Computed values

## zinc metasilicate ilmenite, neutral silicon-on-zinc antisite (SiZn), 40-atom supercell, elemental reference states
DFT-r2SCAN results
formation energy: 3.18 eV

## TiTaWMo [No. 35]
DFT (LDA) results
density of states within about 0.2 eV of the Fermi energy: 1.024 states/eV per atom
⟨vF⟩: 4.147 10⁵ m/s

## molysite (ferric chloride) [No. 148], nanosheet, 3L
r²SCAN+rVV10 results
remark: not the ground state
VBM depth below vacuum: 7.88 eV

## zinc blende ZnS
DFT (LDA) results
remark: doubtful: it includes the strain energy of another functional's geometry
heat of formation: -0.89 eV/atom
measured: formation enthalpy -206.1 kJ/mol

## Sb3GaSe4Te2 [No. 8], nanosheet, 1-layer
DFT (LDA) results
heat of formation: -0.16 eV/atom

## SiGe7 [No. 111], neutral germanium-on-silicon antisite (GeSi), in-plane strain: -1.5% biaxial, plane: (001), cell size: 32 atoms, μ_Ge at the Ge-rich limit
DFT-PBEsol results
remark: doubtful: it includes the strain energy of another functional's geometry
formation energy: 0.05 eV

## copper [No. 225]
DFT-PBE results
density of states within about 0.4 eV of the Fermi energy: 0.329 states/eV per atom

## YSc2Al2N5 [Immm]
SevenNet-l3i5+D3(BJ) (machine-learned potential) results
atomic volume: 11.0 Å3/atom

## In3Al2N5 [No. 160]
PBE0 results
calculated largest energy gap near the Fermi level: 2.096 eV
calculated energy separation between the highest filled and lowest empty states: 2.096 eV
measured: Al0.40In0.60N (alloy, P63mc): optical gap 2.3 eV (film, 298 K, apparent gap, high residual carrier concentration, optical transmittance)

## zinc silicon nitride [No. 160]
HSE06@PBE results
calculated band-gap energy: 2.07 eV

## ScGaN2 [No. 74], neutral nitrogen vacancy defect (VN) (next to 3 Ga and 3 Sc), 32-atom supercell, elemental reference states
DFT-PBEsol results
formation energy: 2.46 eV

## rhombohedral KNbO3 [R3m]
DFT-PBEsol results
atomic volume: 12.8 Å3/atom
measured: KNbO3 (P4mm): volume 12.98 Å³/atom (diffraction)